First-principles data

Crystal	Symmetry	System	Functional	Remark	Volume [Å³/atom]	measured
Zr4Pd4In2BiSb	I-4	+0.5% biaxial strain in the (001) plane	HSE06	-	21.6	-
rhombohedral CaPd4O8	R-3m	-3% biaxial strain in the (0001) plane	PBEsol	-	13.5	-
tetragonal CHN	I4mm	at 4 GPa	HSE06+D3	-	10.3	-
hexagonal TiNi3SiGe	P-6m2	at 4 GPa	PBEsol	-	12.0	-
monoclinic Pb6S2SeTe3	C2/m	+1.5% biaxial strain in the (001) plane	r²SCAN	-	31.5	-
TeP2O6F2	P-3	+1% biaxial strain in the (0001) plane	SevenNet-l3i5+D3(BJ) (machine-learned potential)	-	14.5	-
TaPt7	Fm-3m	-	r²SCAN	-	15.5	-
Ta5CN4	R-3m	-	PBEsol	-	10.6	-
tetragonal cobaltous sulfide	I4/m	-	MACE-MPA-0 (machine-learned potential)	-	13.5	CoS (P63/mmc): volume 12.66 Å³/atom (diffraction)
Fe4Co2PdNi	P4mm	+1% uniaxial strain along [110]	MACE-MPA-0 (machine-learned potential)	doubtful: it relaxed to a cell whose proportions differ from the given one's by over 8%	12.3	-
Sc4SSe5	C2/m	+1.6% uniaxial strain along [100]	r²SCAN	-	24.1	-
monoclinic SnCu3O4	Pc	-	SevenNet-0 (machine-learned potential)	doubtful: it relaxed to a cell whose proportions differ from the given one's by over 8%	12.8	-
orthorhombic FePd6Ni2	Fmmm	-1.2% biaxial strain in the (001) plane	PET-OMat-S (machine-learned potential)	-	13.9	-
orthorhombic Ta5TiGa2C2	Amm2	-	r2SCAN+SOC	-	14.5	-
monoclinic ZnWSe4	P2/c	-	PET-OMAD-S (machine-learned potential)	-	21.9	-
orthorhombic Fe3Pt2PdNi2	Pmmm	-	PBEsol	-	12.6	-
hexagonal Zr6PtAl2	P-62m	-	r²SCAN	-	21.0	-
orthorhombic Cs2K2HfSe4	C222	-	SCAN	-	48.4	-
rhombohedral Cs4CrSiBr12	R-3m	-	MACE-MPA-0 (machine-learned potential)	-	37.5	-
tetragonal Hg2ZnSTe2	I-4m2	-	r²SCAN	-	29.9	-
chalcopyrite magnesium silicon arsenide	I-42d	-3% biaxial strain in the (100) plane	HSE06	-	22.6	-
monoclinic Ca2Zr3O8	C2/m	-	rigid-ion Morse (force field)	-	14.6	-
CaSc2O4	Fd-3m	-	r²SCAN	-	13.3	CaSc2O4 (Pnma): volume 12.20 Å³/atom (diffraction)
tetragonal Ta2W2Ru	I4/mmm	-	r²SCAN	-	16.2	-